DFT results

| crystal | space group | system | measured | functional | remark | result |
|---|---|---|---|---|---|---|
| B2 YRh | Pm-3m | - | - | PBEsol | doubtful | Drude plasma energy (mean over directions) 4.265 eV |
| NaCl-type ScSb | - | - | - | r²SCAN | - | Drude plasma energy (mean over directions) 2.627 eV; resistivity times mean free path, ρλ (mean over directions) 49.95 10⁻¹⁶ Ω m²; Poisson's ratio (Hill average) 0.255; longitudinal speed of sound in a polycrystal 4.807 km/s; transverse speed of sound in a polycrystal 2.756 km/s; elastic Debye temperature 309.9 K |
| alpha-NbPd3 | - | shear strain of +1.2% between the [001] and [110] directions | - | PBEsol | doubtful: the differences between the cells may be largely numerical noise or rounding | Drude plasma energy (mean over directions) 4.439 eV; resistivity times mean free path, ρλ (mean over directions) 13.44 10⁻¹⁶ Ω m² |
| rock-salt TiC | Fm-3m | - | Poisson's ratio = 0.187, longitudinal speed of sound = 10.12 km/s (ceramic, ultrasonic pulse-echo), transverse speed of sound = 6.1 km/s (ceramic, 96% dense, pulse-echo ultrasonic), Debye temperature = 929 K (300 K) | r²SCAN | - | Drude plasma energy (mean over directions) 3.835 eV; resistivity times mean free path, ρλ (mean over directions) 23.14 10⁻¹⁶ Ω m²; Poisson's ratio (Hill average) 0.204; longitudinal speed of sound in a polycrystal 10.32 km/s; transverse speed of sound in a polycrystal 6.289 km/s; elastic Debye temperature 955.8 K |
| kotulskite (PdTe) | - | -0.75% (0001) biaxial strain | - | PBEsol | doubtful: the k-mesh, or the interpolation on it, may be too coarse | Drude plasma energy (mean over directions) 5.819 eV; Drude plasma energy (in the basal plane) 5.269 eV; Drude plasma energy (along c) 6.786 eV; resistivity times mean free path, ρλ (mean over directions) 9.857 10⁻¹⁶ Ω m²; resistivity times mean free path, ρλ (in the basal plane) 12.55 10⁻¹⁶ Ω m²; resistivity times mean free path, ρλ (along c) 6.898 10⁻¹⁶ Ω m² |
| CsCl-type IrAl | - | - | - | optB86b-vdW | - | Drude plasma energy (mean over directions) 4.386 eV; resistivity times mean free path, ρλ (mean over directions) 22.82 10⁻¹⁶ Ω m² |
| bcc Nb | - | - | plasma energy = 7.21 eV (from infrared Drude fit, optical), product of resistivity and mean free path = 3.72 10⁻¹⁶ Ω m² (the material constant of Mayadas et al.) | PBE | - | Drude plasma energy (mean over directions) 9.084 eV; resistivity times mean free path, ρλ (mean over directions) 3.958 10⁻¹⁶ Ω m² |
| AgSb | P3m1 | - | - | PBEsol | - | Drude plasma energy (mean over directions) 7.154 eV; Drude plasma energy (in the basal plane) 7.944 eV; Drude plasma energy (along c) 5.229 eV; resistivity times mean free path, ρλ (mean over directions) 11.00 10⁻¹⁶ Ω m²; resistivity times mean free path, ρλ (in the basal plane) 9.326 10⁻¹⁶ Ω m²; resistivity times mean free path, ρλ (along c) 17.15 10⁻¹⁶ Ω m² |